First-principles data

1. trigonal TiAl2 (#164): r2SCAN meta-GGA near-Fermi-level density of states (DOS, window half-width ≈ 0.2 eV) 0.878 states/eV per atom, average electron speed at the Fermi level 3.982 10⁵ m/s, directionally averaged bare plasma frequency 5.362 eV, in-plane Drude plasma frequency 5.780 eV, c-axis Drude plasma frequency 4.409 eV, mean ρ0 × λ over crystal directions 7.985 10⁻¹⁶ Ω m²
2. hexagonal lutetium (#194): DFT-LDA near-Fermi-level density of states (DOS, window half-width ≈ 0.2 eV) 1.580 states/eV per atom, average electron speed at the Fermi level 3.384 10⁵ m/s, directionally averaged bare plasma frequency 4.449 eV, in-plane Drude plasma frequency 3.788 eV, c-axis Drude plasma frequency 5.538 eV, mean ρ0 × λ over crystal directions 9.300 10⁻¹⁶ Ω m²
3. In (I4/mmm), at 2 GPa: WC near-Fermi-level density of states (DOS, window half-width ≈ 0.2 eV) 0.438 states/eV per atom, average electron speed at the Fermi level 15.54 10⁵ m/s, directionally averaged bare plasma frequency 10.99 eV, in-plane Drude plasma frequency 11.19 eV, c-axis Drude plasma frequency 10.58 eV, mean ρ0 × λ over crystal directions 6.794 10⁻¹⁶ Ω m² [lab value: In (I4/mmm) at ambient pressure: plasma energy 10.9 eV (unrestricted Drude plus two-Lorentz fit)]
4. L12 Ni3Ge (Pm-3m), at 8 GPa: DFT (PBE) (remark: doubtful) near-Fermi-level density of states (DOS, window half-width ≈ 0.2 eV) 0.460 states/eV per atom
5. hexagonal Nb3ZrN4 (#187): DFT-LDA near-Fermi-level density of states (DOS, window half-width ≈ 0.2 eV) 0.214 states/eV per atom
6. hexagonal LaCdGe (#194), at the lattice parameters of LaAuGe: DFT (PBEsol) near-Fermi-level density of states (DOS, window half-width ≈ 0.2 eV) 0.747 states/eV per atom, directionally averaged bare plasma frequency 3.408 eV, in-plane Drude plasma frequency 3.128 eV, c-axis Drude plasma frequency 3.909 eV, mean ρ0 × λ over crystal directions 16.28 10⁻¹⁶ Ω m², product of resistivity and electron mean free path in the ab plane 20.56 10⁻¹⁶ Ω m²
7. rocksalt hafnium carbide (#225), external pressure of 12 GPa: r2SCAN meta-GGA near-Fermi-level density of states (DOS, window half-width ≈ 0.2 eV) 0.121 states/eV per atom
8. hcp lead: optB88-vdW near-Fermi-level density of states (DOS, window half-width ≈ 0.2 eV) 0.582 states/eV per atom, average electron speed at the Fermi level 9.813 10⁵ m/s
9. trigonal SrAl2Si2 (#164): WC near-Fermi-level density of states (DOS, window half-width ≈ 0.2 eV) 0.148 states/eV per atom
10. α-titanium (#194), +3% equibiaxial strain in (0001): PW91 near-Fermi-level density of states (DOS, window half-width ≈ 0.2 eV) 1.149 states/eV per atom, average electron speed at the Fermi level 2.555 10⁵ m/s, directionally averaged bare plasma frequency 3.847 eV, in-plane Drude plasma frequency 3.951 eV, c-axis Drude plasma frequency 3.630 eV, mean ρ0 × λ over crystal directions 11.85 10⁻¹⁶ Ω m² [lab value: unstrained Ti (P63/mmc): plasma energy 2.52 eV (Drude fit by eye to infrared optical constants)]
11. rock-salt ScAs (Fm-3m): DFT (PBE) near-Fermi-level density of states (DOS, window half-width ≈ 0.2 eV) 0.135 states/eV per atom, directionally averaged bare plasma frequency 2.899 eV, mean ρ0 × λ over crystal directions 41.46 10⁻¹⁶ Ω m²
12. trigonal InGaSbP3 (#156), at the lattice parameters of InGaAlP3: DFT (PBEsol) near-Fermi-level density of states (DOS, window half-width ≈ 0.2 eV) 0.530 states/eV per atom
13. HfZrCN (P4/mmm): DFT (PBE) near-Fermi-level density of states (DOS, window half-width ≈ 0.2 eV) 0.238 states/eV per atom, average electron speed at the Fermi level 8.446 10⁵ m/s
14. hexagonal close-packed silver, starting from hexagonal close packing: SCC-DFTB (tight binding) near-Fermi-level density of states (DOS, window half-width ≈ 0.2 eV) 0.342 states/eV per atom, average electron speed at the Fermi level 11.48 10⁵ m/s, E − E_fcc 2.10 meV atom⁻¹
15. tetragonal HfNbSi2 (#123): DFT (PBEsol) near-Fermi-level density of states (DOS, window half-width ≈ 0.2 eV) 0.617 states/eV per atom, average electron speed at the Fermi level 3.994 10⁵ m/s, modulus of rigidity (Hill average) 52.69 GPa, Hill-averaged Young's modulus 140.6 GPa, C11 209.6 GPa, C12 171.6 GPa
16. rocksalt tantalum carbide: TPSS near-Fermi-level density of states (DOS, window half-width ≈ 0.2 eV) 0.315 states/eV per atom, average electron speed at the Fermi level 9.592 10⁵ m/s
17. 1T-palladium ditelluride, external pressure of 3 GPa: r2SCAN meta-GGA near-Fermi-level density of states (DOS, window half-width ≈ 0.2 eV) 0.465 states/eV per atom, average electron speed at the Fermi level 6.996 10⁵ m/s, directionally averaged bare plasma frequency 5.926 eV, in-plane Drude plasma frequency 6.095 eV, c-axis Drude plasma frequency 5.572 eV, mean ρ0 × λ over crystal directions 12.50 10⁻¹⁶ Ω m² [lab value: PdTe2 (P-3m1) at ambient pressure: plasma energy 4.5 eV (in the basal plane, 10 K, infrared reflectivity); PdTe2 (P-3m1): plasma energy 4.5 eV (roughly, in the basal plane, at a low temperature, from the optical conductivity's spectral weight, on a single crystal)]
18. fluorite-type AuGa2, -1.5% equibiaxial strain in (001): r2SCAN meta-GGA near-Fermi-level density of states (DOS, window half-width ≈ 0.2 eV) 0.289 states/eV per atom, average electron speed at the Fermi level 11.48 10⁵ m/s, mean in-plane stress σ∥ (positive = tensile) -1.184 GPa
19. tetragonal TaRuN (#129): DFT-LDA near-Fermi-level density of states (DOS, window half-width ≈ 0.2 eV) 0.705 states/eV per atom
20. B2 ruthenium aluminide (#221), external pressure of 3 GPa: DFT (PBE) near-Fermi-level density of states (DOS, window half-width ≈ 0.2 eV) 0.801 states/eV per atom, average electron speed at the Fermi level 5.497 10⁵ m/s
21. AuCu I, external pressure of 12 GPa: DFT (PBEsol) near-Fermi-level density of states (DOS, window half-width ≈ 0.2 eV) 0.298 states/eV per atom, average electron speed at the Fermi level 10.59 10⁵ m/s, modulus of rigidity (Hill average) 48.69 GPa, Hill-averaged Young's modulus 136.6 GPa, C11 282.8 GPa, C12 202.0 GPa [lab value: AuCu (fcc, Fm-3m) at ambient pressure: Young's modulus 102.97 GPa (polycrystal)]
22. rhombohedral dibarium nitride (#166): WC near-Fermi-level density of states (DOS, window half-width ≈ 0.2 eV) 0.592 states/eV per atom, average electron speed at the Fermi level 3.055 10⁵ m/s, directionally averaged bare plasma frequency 2.311 eV, in-plane Drude plasma frequency 2.776 eV, c-axis Drude plasma frequency 0.781 eV, mean ρ0 × λ over crystal directions 30.23 10⁻¹⁶ Ω m²
23. Mo2ZrTiN4 (P4mm): DFT (PBE) near-Fermi-level density of states (DOS, window half-width ≈ 0.2 eV) 0.634 states/eV per atom
24. tetragonal ZrWAl6 (#123): DFT (PBEsol) near-Fermi-level density of states (DOS, window half-width ≈ 0.2 eV) 0.373 states/eV per atom, modulus of rigidity (Hill average) 92.41 GPa, Hill-averaged Young's modulus 223.6 GPa, C11 211.7 GPa, C12 124.0 GPa, C13 55.30 GPa
25. orthorhombic MoPt2 (#71): DFT-LDA near-Fermi-level density of states (DOS, window half-width ≈ 0.2 eV) 0.582 states/eV per atom, average electron speed at the Fermi level 5.574 10⁵ m/s
26. NbZrTi2N4 (P4/mmm), on the lattice of HfZrTi2N4: r2SCAN meta-GGA near-Fermi-level density of states (DOS, window half-width ≈ 0.2 eV) 0.405 states/eV per atom
27. niobium: r2SCAN meta-GGA near-Fermi-level density of states (DOS, window half-width ≈ 0.2 eV) 1.454 states/eV per atom, average electron speed at the Fermi level 5.848 10⁵ m/s, directionally averaged bare plasma frequency 9.261 eV, mean ρ0 × λ over crystal directions 3.966 10⁻¹⁶ Ω m² [lab value: plasma energy 7.21 eV (from infrared Drude fit, optical), product of resistivity and mean free path 3.72 10⁻¹⁶ Ω m² (the material constant of Mayadas et al.)]
28. rocksalt yttrium monoselenide, -1% equibiaxial strain in (001): r2SCAN meta-GGA near-Fermi-level density of states (DOS, window half-width ≈ 0.2 eV) 0.475 states/eV per atom, average electron speed at the Fermi level 8.743 10⁵ m/s, directionally averaged bare plasma frequency 6.560 eV, in-plane Drude plasma frequency 6.588 eV, c-axis Drude plasma frequency 6.502 eV, mean ρ0 × λ over crystal directions 10.66 10⁻¹⁶ Ω m²
29. tetragonal Ti2Cd (#139): DFT-LDA near-Fermi-level density of states (DOS, window half-width ≈ 0.2 eV) 0.663 states/eV per atom
30. tetragonal YNiBC (#129): DFT (PBEsol) near-Fermi-level density of states (DOS, window half-width ≈ 0.2 eV) 0.193 states/eV per atom
31. fcc hafnium: r2SCAN meta-GGA near-Fermi-level density of states (DOS, window half-width ≈ 0.2 eV) 1.355 states/eV per atom, average electron speed at the Fermi level 4.545 10⁵ m/s
32. tetragonal TiGa3 (#123), at the lattice parameters of TiAl3: LAK near-Fermi-level density of states (DOS, window half-width ≈ 0.2 eV) 0.563 states/eV per atom, average electron speed at the Fermi level 5.179 10⁵ m/s